Simulation summary

r2SCAN gives AlSiCN [P3m1] (spin-paired calculation) an energy of formation of -0.46 eV/atom.

r2SCAN predicts that NaSrYH6 [P-6] has an energy of formation of -0.60 eV/atom.

r2SCAN gives Heusler Rh2MnSn an energy of formation of -0.60 eV/atom.

r2SCAN gives SrAlSi5O2N7 [P1] an energy of formation of -1.75 eV/atom.

r2SCAN+U gives CaMn16O32 [P1] an energy of formation of -1.92 eV/atom.

r2SCAN gives Sc4Ru7Ge6 [Im-3m] an energy of formation of -0.65 eV/atom.

r2SCAN+rVV10 gives CaGeN [P4/nmm] an energy of formation of -0.84 eV/atom.

r2SCAN gives Cu3Ge [P63/mmc] an energy of formation of 0.02 eV/atom.

r2SCAN predicts that rhombohedral double perovskite Sr2CrOsO6 has an energy of formation of -2.43 eV/atom.

r2SCAN predicts that X2-Y2SiO5 [C2/c] has an energy of formation of -3.66 eV/atom. Experiment gives Y2SiO5 (C2/c) a formation enthalpy of -2868 kJ/mol (high-temperature drop solution calorimetry).

r2SCAN+rVV10 predicts that Cd4ZnTe5 [R3m] has an energy of formation of -0.51 eV/atom.

r2SCAN gives SrGa2Se4 [Cccm] an energy of formation of -1.24 eV/atom.

r2SCAN0 predicts that CuRhTe4 [P2/m] has an energy of formation of -0.37 eV/atom.

r2SCAN gives PdCdSb [F-43m] an energy of formation of -0.37 eV/atom.

optB86b-vdW predicts that Bi2Sn3Se6 [R-3m] has an energy of formation of -0.43 eV/atom.

r2SCAN gives ThCr2Si2-type KNi2Se2 [I4/mmm] an energy of formation of -0.63 eV/atom.

r2SCAN predicts that In4GeS4 [Pa-3] has an energy of formation of -0.64 eV/atom.

r2SCAN predicts that Sc3SiN2 [P63/mmc] has an energy of formation of -1.65 eV/atom.

r2SCAN predicts that CuAgAu2 [P4/mmm] has an energy of formation of -0.07 eV/atom.

HSE06 predicts that Cs2CoPd2Se4 [Fmmm] has an energy of formation of -0.87 eV/atom.

r2SCAN+rVV10 predicts that Ba(H2Se)(SeH)2 [Pmc2_1] has an energy of formation of -0.63 eV/atom.

r2SCAN gives NbNiAs [Pnma] an energy of formation of -0.59 eV/atom.

r2SCAN gives HfTi5N5 [C2/m] an energy of formation of -1.81 eV/atom.

r2SCAN predicts that Sc4TeS3 [Cmmm] (spin-paired calculation) has an energy of formation of -1.86 eV/atom.